Simulation summary

In5PSb4 (space group R3m), -2.25% strain applied along the [0001] axis
functional: r²SCAN
computed electronic band gap: 0.0 eV

wurtzite CdSe (space group P63mc), +2% uniaxial strain along [0001]
functional: GW (G0W0@PBE)
computed electronic band gap: 1.2 eV
expt.: unstrained CdSe (α, P63mc): band gap 1.74 eV (298 K)

ScSbTe2Se, two-dimensional crystal
functional: PBEsol
computed electronic band gap: 1.1 eV

NbTaO5 (space group I4mm)
functional: HSE06@PBE
computed electronic band gap: 3.2 eV

HfNb2Si6 (space group C222)
functional: r²SCAN
computed electronic band gap: 0.0 eV

CdAs2SnS6, two-dimensional crystal, lattice fixed to that of CdP2SnS6
functional: HSE06
computed electronic band gap: 1.8 eV

Ru3W (space group Pmmm)
functional: PBE+SOC
computed electronic band gap: 0.0 eV

Pb2SSe (space group P3m1)
functional: WC
computed electronic band gap: 0.0 eV
expt.: PbS0.5Se0.5 (alloy, Fm-3m): band gap 0.33 eV (300 K)

cadmium diphosphide (space group I4122), [110]–[001] shear strain: +4.5%
functional: PBE0@PBE
computed electronic band gap: 2.0 eV
expt.: unstrained CdP2 (phase not stated): band gap 2.02 eV

Mo3W5 (space group R32)
functional: PBEsol+SOC
computed electronic band gap: 0.0 eV

Sb2Se2Te (space group R-3m), lattice fixed to that of Ga2Se2Te
functional: PBE+D3
computed electronic band gap: 0.0 eV

Ag3Sb (space group Pmm2), -1.6% uniaxial strain along [100]
functional: r²SCAN
computed electronic band gap: 0.0 eV
expt.: unstrained Ag3Sb (phase not stated): band gap 0 eV (metallic, no gap)